When Ga2O3 (R3m) (-1% biaxial strain in the (0001) plane) is calculated with MACE-MPA-0 (machine-learned potential), the E(ε) − E(0) is 2.938 meV per atom and the mean in-plane stress (negative in compression) is -4.528 GPa.
When Mg2Zn3S4Te (R3m) is calculated with HSE, the E_form is -1.03 eV per atom.
We ran HISS on Cd2Pb2SnS5 (No. 160) (using the Mg2Pb2SnS5 cell parameters) and found that its calculated energy gap is 1.09 eV.
We ran DD-r2SCANH on Cd2Be2S3Se (No. 160) and found that its calculated energy gap is 3.19 eV.
When SrAg2SiS4 (No. 23) (using the BaAg2SiS4 cell parameters) is calculated with GGA-PBEsol (remark: doubtful), the ε_∞ (isotropic average) is 6.589 and the polarization-averaged long-wavelength refractive index is 2.567.
We ran PET-OMAD-S (machine-learned potential) on BSi2Sb (No. 122) and found that its softest optical mode frequency at q = 0 (negative if unstable) is 112.6 1/cm.
When MnCoNiTl (F-43m) is calculated with HSE, the mean atomic volume is 14.9 A^3/atom.
When PtRuAl2 (Fm-3m) (on the lattice of PtNiAl2) is calculated with GGA-PBEsol, the near-Fermi-level density of states (DOS, window half-width ≈ 0.2 eV) is 0.281 states/eV per atom and the ⟨v_F⟩ is 4.861 10⁵ m/s.
We ran r2SCAN+rVV10 on ZrGeS3Te (No. 156) and found that its E_form is -0.85 eV per atom.
When Co4Al2InGe (Pmmm) is calculated with r²SCAN, the E_form is -0.19 eV per atom.
We ran r²SCAN on Ru4Al3Ge (Im-3m) and found that its E_form is -0.65 eV per atom.
When TiSiC2 (P-4m2) (-2% uniaxial strain along [001]) is calculated with MACE-MPA-0 (machine-learned potential), the mean atomic volume is 11.8 A^3/atom.
We ran GGA-PBEsol on Zr2ZnAl (No. 65) and found that its Poisson's ratio (Hill) is 0.310, its v_L (polycrystal) is 5.281 km s⁻¹, its polycrystalline transverse sound velocity is 2.770 km s⁻¹ and its Debye temperature from elastic constants is 350.2 K.
When In2GaN2As (No. 156) (sheared by +3% between the [1-100] and [11-20] axes) is calculated with GGA-PBEsol, the softest optical mode frequency at q = 0 (negative if unstable) is 55.18 1/cm.
When Ta2NbMo3 (No. 166) (using the Hf2NbMo3 cell parameters) is calculated with r²SCAN, the near-Fermi-level density of states (DOS, window half-width ≈ 0.2 eV) is 0.640 states/eV per atom, the direction-averaged Drude plasma frequency is 4.399 eV, the free-carrier plasma energy in the ab plane is 4.516 eV, the bare c-axis plasma frequency ω_p,c is 4.154 eV, the directionally averaged resistivity–mean free path product is 12.86 10⁻¹⁶ Ω m² and the in-plane ρ_0 × λ (⊥ c) is 12.55 10⁻¹⁶ Ω m².
We ran HSE06+D3(BJ) on PtSSe (No. 12) (biaxially strained by -1.2% in the (100) plane) (remark: without LO-TO splitting) and found that its highest-frequency Γ mode without LO–TO splitting is 361 1/cm.
We ran HSE on RbLiGa2S4 (No. 82) (biaxially strained by +3% in the (100) plane) and found that its calculated energy gap is 3.37 eV.
When InGa2AlSb4 (No. 111) is calculated with DFT-LDA (remark: doubtful: it includes the strain energy of another functional's geometry), the E_form is -0.10 eV per atom.
When Au4CuIn (No. 12) (using the Au4AgIn cell parameters) is calculated with SOGGA, the near-Fermi-level density of states (DOS, window half-width ≈ 0.2 eV) is 0.340 states/eV per atom.
We ran r²SCAN on antimony(V) oxide (Sb2O5) (No. 15) and found that its E_form is -1.41 eV per atom. Measurements on it find a formation enthalpy of -232 kcal/mol (298 K).
When GaInSSe (No. 160) is calculated with HISS, the calculated energy gap is 0.00 eV.
When Ba2YO3F (P4/nmm) is calculated with GGA-PBEsol, the softest optical mode frequency at q = 0 (negative if unstable) is -40.28 1/cm, the ε_∞ (isotropic average) is 3.777, the polarization-averaged long-wavelength refractive index is 1.944 and the birefringence n_∥ − n_⊥ relative to the optic axis is -0.027.
When Li3SbSe4 (No. 215) is calculated with PET-OMat-S (machine-learned potential), the lattice thermal conductivity at room temperature, averaged over x, y and z is 2.229 W/mK and the mean phonon thermal conductivity κ_ph at room temperature, excluding phonon-isotope scattering is 2.260 W/mK.
We ran SevenNet-l3i5+D3(BJ) (machine-learned potential) on stannite Cu2CdSiTe4 (I-42m) (+2% biaxial strain in the (110) plane) (remark: without LO-TO splitting) and found that its highest-frequency Γ mode without LO–TO splitting is 344 1/cm.
We ran r²SCAN on Al2ScPd3 (No. 123) and found that its mean atomic volume is 15.4 A^3/atom.
When GaAl3N4 (No. 38) (biaxially strained by -1.5% in the (001) plane) is calculated with HSE, the calculated energy gap is 4.32 eV. Measurements on Al0.75Ga0.25N (alloy, wurtzite, P63mc) find a band gap of 5.25 eV (film, 300 K, deep-UV photoluminescence).
We ran GGA-PBEsol on BaCuYSe3 (No. 11) and found that its mean atomic volume is 26.0 A^3/atom.
When TaNbSiC3 (No. 156) is calculated with HISS, the second-order elastic constant C33 is 428.2 GPa, the second-order elastic constant C44 is 53.35 GPa, the Poisson's ratio (Hill) is 0.316, the v_L (polycrystal) is 6.915 km s⁻¹, the polycrystalline transverse sound velocity is 3.583 km s⁻¹ and the Debye temperature from elastic constants is 512.4 K.
When CdZn2Se3 (No. 9) is calculated with HSE12, the calculated energy gap is 2.30 eV.
We ran PET-OMAD-S (machine-learned potential) on V2MoAl (No. 131) and found that its E_form is -0.18 eV per atom.
We ran PET-OMAD-S (machine-learned potential) on CdZnAl4O8 (No. 216) (remark: without LO-TO splitting) and found that its highest-frequency Γ mode without LO–TO splitting is 809 1/cm.
When Si2GeSn (No. 156) (biaxially strained by -1% in the (10-10) plane) is calculated with GFN1-xTB (tight binding), the mean atomic volume is 24.3 A^3/atom.